Computed values

Compound & Space group & Case & Method & Remark & Result & expt. \\
\hline
orthorhombic Hf$_2$ZrSiO$_8$ & Amm2, No. 38 & - & PBEsol & - & density 7.894 g/cm³; mean distance to the nearest neighbour 1.906 Å; lattice constant a 3.631 Å; lattice constant b 6.576 Å; lattice constant c 10.64 Å; mean distance from the Si site to its 4 nearest neighbours 1.822 Å & - \\
PdSi & P213 & on the lattice of CoSi & AM05 & - & computed band gap 0.00 eV & unstrained PdSi (B31, Pnma): band gap = 0 eV (a metal, no gap) \\
tetragonal BST 50/50 (BaSrTi$_2$O$_6$) & P4/mmm, No. 123 & - & PBE0 & - & computed band gap 3.90 eV & Ba0.5Sr0.5TiO3 (alloy, Pm-3m): optical gap = 3.96 eV (film) \\
orthorhombic Fe$_2$Ni & Cmcm, No. 63 & - & SevenNet-l3i5 (machine-learned potential) & - & transverse speed of sound in a polycrystal 2.172 km/s; elastic Debye temperature 323.8 K & Fe2Ni (alloy, Fm-3m): Debye temperature = 372.7 K (from elastic constants, from ultrasonic elastic constants at 298 K) \\
Sn2ZrTiO6 & Pmm2 & +3% uniaxial strain along [010] & PBEsol & doubtful & mean electron mass 0.32 m_e & - \\
alpha-anhydrous magnesium sulfate & - & - & PBEsol & doubtful & hole mass (harmonic mean over directions) 2.110 m_e & - \\
monoclinic ordered Sn$_{0.5}$Ge$_{0.5}$Te & Pm, No. 6 & - & HSE03 & doubtful: it includes the strain energy of another functional's geometry & energy relative to the P2/m order -18.21 meV/atom & - \\
hexagonal WReSe$_4$ & P$\bar{6}$m2, No. 187 & - & optB88-vdW & - & bulk modulus 37 GPa & - \\
orthorhombic Ti$_2$VWSi$_8$ & C222, No. 21 & - & PBE & - & volume 13.7 Å³/atom & - \\
cubic BaPbZrNbO$_6$ & F$\bar{4}$3m, No. 216 & - & PBE & - & density of states within about 0.2 eV of the Fermi level 0.297 states/eV per atom & - \\
MoSSe & - & 2D form, +1% biaxial strain in its plane & PBE0@PBE & doubtful & ionization energy 5.79 eV & - \\
tetragonal BaSr$_2$Hf$_3$O$_9$ & P4/mmm, No. 123 & - & PBEsol & - & energy of formation -3.49 eV/atom & - \\
orthorhombic BaCu$_3$O$_4$ & Cmmm, No. 65 & +3% biaxial strain in the (001) plane, other dimensions held & r2SCAN+D3(BJ) & - & density of states within about 0.2 eV of the Fermi level 0.393 states/eV per atom & - \\
orthorhombic tungsten hemicarbide & - & -2.4% biaxial strain in the (001) plane, other dimensions held & PBE & - & density of states within about 0.4 eV of the Fermi level 0.455 states/eV per atom; energy relative to the unstrained cell 38.51 meV/atom; mean in-plane stress, positive in tension -21.45 GPa & - \\
Mo2Re2S7Se & P3m1 & - & PBE+D3(BJ) & - & density of states within about 0.4 eV of the Fermi level 0.439 states/eV per atom & - \\
tetragonal ordered Sn$_{0.5}$Si$_{0.5}$O$_2$ & I$\bar{4}$, No. 82 & +1% biaxial strain in the (110) plane & PBEsol & without LO-TO splitting & top optical phonon 940 cm-1 & - \\